InGa<sub>3</sub>Se<sub>3</sub>S (#156), +1.6% biaxial strain in the (0001) plane, other dimensions held
functional: HSE06@PBE
calculated E<sub>g</sub>^dir: 1.091 eV

cubic KTaO<sub>3</sub>, -3.6% biaxial strain in the (001) plane
functional: GW (G0W0 from LDA)
calculated E<sub>g</sub>^dir: 4.382 eV
experiment: unstrained KTaO3 (Pm-3m): smallest direct gap = 4.15 eV (295 K, spectroscopic ellipsometry)